Calculated properties

Compound	Symmetry	Case	Method	Remark	Result	lab value
hafnium ruthenium nickel silicide HfRuNiSi2	I-4m2, No. 119	(100) surface plane, 7.6 Å slab	TM	doubtful: it includes the strain energy of another functional's geometry	surface energy 2.8 J/m2	-
Hf-Zr-Zn-Bi compound Hf3Zr3ZnBi2	P31m, No. 157	point defect Sn_Bi, 1 in every 12 substituted	DFT-PBEsol	-	density of states within about 0.4 eV of the Fermi level 0.635 states/eV per atom	-
(010) In3Al2N3P2 surface	Cm, No. 8	3.6 Å slab	DFT-PBEsol	-	calculated band gap 1.9 eV	-
Sr-Au-Sn compound Sr3Au2Sn4	C2/m, No. 12	-	optB88-vdW	-	volume 30 Å³/atom	-
MgBi4O8	P-1	neutral Bi vacancy (site 1 of 3), 26-atom cell, from the pure elements	vdW-DF-cx	doubtful: it includes the strain energy of another functional's geometry	formation energy 6.0 eV	-
Cu6BiO8	Fm-3m	neutral O vacancy, 30-atom cell	HSE12s	-	density of states within about 0.4 eV of the Fermi level 0.396 states/eV per atom	-
barium yttrium sulfide BaY2S3	P-3m1, No. 164	point defect Sc_Y, 1 in every 8 substituted	r²SCAN+SOC	-	density of states within about 0.4 eV of the Fermi level 0.389 states/eV per atom	-
Ir-Co-Ni compound Ir2Co5Ni3	Cm, No. 8	point defect V_Ir^0 (next to 4 Co, 3 Ir and 5 Ni), 30-atom supercell, referenced to the pure elements	SevenNet-0 (machine-learned potential)	-	formation energy 1.2 eV	-
cesium chromium telluride CsCrTe2	R-3m, No. 166	(11-20) surface plane, 4.1 Å slab	DFT-PBEsol	-	work function 3.5 eV	-
LaAsP	P21/c, No. 14	-	PET-MAD-S 1.6 (machine-learned potential)	-	shear modulus (Hill average) 36.96 GPa; Young's modulus (Hill average) 92.01 GPa; Poisson's ratio (Hill average) 0.245	-
Fe-Pt-Ni compound Fe3Pt2Ni	P4/mmm, No. 123	(101) surface plane, 10.3 Å slab	DFT-PBEsol	-	surface energy 2.5 J/m2	-
CrRh4	-	(110) film, about 13 Å thick ({210} on the underlying cubic axes), with Ir for the outermost Rh	DFT (LDA)	-	density of states within about 0.2 eV of the Fermi level 1.441 states/eV per atom; largest spin moment on one atom 0.009 μB; spin polarisation near the Fermi level 12.02 %	-
Hf-Ir-Pt compound Hf2Ir5Pt	Pbam, No. 55	point defect V_Ir^0 (site 1 of 3), 32-atom supercell	DFT-r2SCAN	-	density of states within about 0.4 eV of the Fermi level 0.632 states/eV per atom	-
Y3Sb	P1	-	DFT-PBEsol	-	lattice constant a 6.037 Å; lattice constant b 9.227 Å; lattice constant c 9.227 Å	-
cadmium zinc sulfide CdZnS2	Pmn21, No. 31	(110) surface plane, 10.2 Å slab	r²SCAN+rVV10+SOC	doubtful: it includes the strain energy of another functional's geometry	surface energy 0.5 J/m2	-
2H-BaNiO3	P63/mmc	Mo substituting for Ni, 1 in 6	DFT-r2SCAN	-	lattice constant a 5.703 Å; lattice constant c 4.851 Å; mean distance from the doped site to its 6 nearest neighbours 1.932 Å; change in volume per atom 3.292 %	-
yttrium copper phosphide YCuP	I41md, No. 109	(110) surface plane, 6.9 Å slab	DFT-HSE06	-	work function 3.3 eV	-
B1 indium monoantimonide	-	-	SevenNet-0 (machine-learned potential)	-	volume 29 Å³/atom	InSb (F-43m): volume 34.12 Å³/atom (diffraction)
YC	C2/m	neutral H interstitial, 24-atom cell	HSEsol	-	density of states within about 0.4 eV of the Fermi level 0.383 states/eV per atom	-
Ti-Mo-Al compound TiMo2Al	F-43m, No. 216	point defect Ni_Al, 1 in every 16 substituted	rev-vdW-DF2	doubtful: it includes the strain energy of another functional's geometry	substitution energy -0.2 eV	-
Ta5Mo4Ni	P4/mmm	(110) surface, 9.0 Å film	DFT-PBEsol	-	density of states within about 0.2 eV of the Fermi level 0.835 states/eV per atom	-
Ta-Mo-Pt compound Ta5Mo4Pt	P4/mmm, No. 123	-	EAM (force field)	-	elastic constant C44 94.61 GPa; Poisson's ratio (Hill average) 0.335; longitudinal speed of sound in a polycrystal 4.624 km/s; transverse speed of sound in a polycrystal 2.306 km/s; elastic Debye temperature 300.3 K	-
BaMg2Au	R3m	-	PET-OMAD-S (machine-learned potential)	-	volume 29 Å³/atom	-
(11-20) Sn2Si7C surface	R3m, No. 160	3.8 Å slab	DFT-HSE06	-	calculated band gap 0.2 eV	-